compound & symmetry & system & measured & functional & result \\
\hline
cubic ScZrCo$_2$ & Fm$\bar{3}$m & - & - & r2SCAN & volume 16.0 Å³/atom \\
monoclinic Cd$_2$(CN$_2$)F$_2$ & P2/m & - & - & HSE06 & calculated band gap 3.28 eV \\
tetragonal ZrTiIn$_2$ & P4/mmm & - & - & r2SCAN & bulk modulus 96 GPa \\
monoclinic MnFe$_2$TcO$_6$ & Pc & - & - & r2SCAN+U & net moment 0.00 μB/atom \\
monoclinic La$_2$ReO$_5$ & C2/m & - & - & r2SCAN & volume 15.1 Å³/atom \\
orthorhombic NdTeBr & Pmmn & - & - & PBE & density 4.63 g/cm³ \\
orthorhombic Sr$_2$CaBr$_6$ & Pbcn & - & - & r2SCAN+rVV10 & net moment 0.00 μB/atom \\
hexagonal NiO & P6$_3$/mmc & transition: Néel & - & r2SCAN linear response, mean field & mean-field Néel temperature by linear response 574 K \\
trigonal Zn$_3$In$_2$S$_6$ & P3m1 & - & band gap 2.8 eV (optical absorption) & HSE06 & calculated band gap 0.77 eV \\
CaZnSn & P63mc & - & - & PBE & net moment 0.00 μB/atom \\
tetragonal Na$_2$HgO$_2$ & I4/mmm & - & - & r2SCAN+rVV10 & shear modulus 25 GPa; Young's modulus 65 GPa \\
rhombohedral MgMnFeOsO$_6$ & R3 & - & - & r2SCAN & calculated least direct gap 0.57 eV \\